DFT results

Within LDA+SOC, beta-tin (I4₁/amd, tetragonal) (under an applied pressure of 1 GPa) is found to have a volume of 26 Å³/atom. As measured, Sn (I41/amd) at ambient pressure has a volume of 27.05 Å³/atom (diffraction). Within PET-MAD-S 1.6 (machine-learned potential), As₂CdK₄ (R3̄m, rhombohedral) is found to have a volume of 38 Å³/atom. When it is measured, the volume is 38.42 Å³/atom (diffraction). InN₂Sc (P4/mmm, tetragonal) ((1,1) superlattice) was studied in r²SCAN, where its volume equals 12 Å³/atom. LiH (Fm-3m) was studied in PBE, where its volume equals 8 Å³/atom. When it is measured, the volume is 8.16 Å³/atom (diffraction).